Simulation summary

At the WC level, Y2ZrScP2 (space group Immm) (biaxially strained by +1.6% in the (001) plane) shows a volume of 21 Å³/atom. According to BEEF-vdW, Ba2Y2O5 (space group C2/m) has a volume of 18 Å³/atom. According to HISS, Y2AgAuS4 (space group Pm) has a volume of 24 Å³/atom. At the r²SCAN level, ordered In0.25Ga0.25Al0.5Sb0.25As0.75 (space group Cm) shows a volume of 26 Å³/atom. At the LDA level, Rb2MgZn2Se4 (space group C2/m) shows a volume of 25 Å³/atom. At the MACE-MPA-0 (machine-learned potential) level, PdAgO2 (space group P6_3/mmc) shows a volume of 14 Å³/atom. According to SCC-DFTB (tight binding), fcc Ag (-0.8% [111] uniaxial strain) has a volume of 19 Å³/atom. When unstrained Ag (Fm-3m) is measured, the volume is 17.06 Å³/atom (diffraction). According to r²SCAN, PtGa (space group P63/mmc) has a volume of 17 Å³/atom.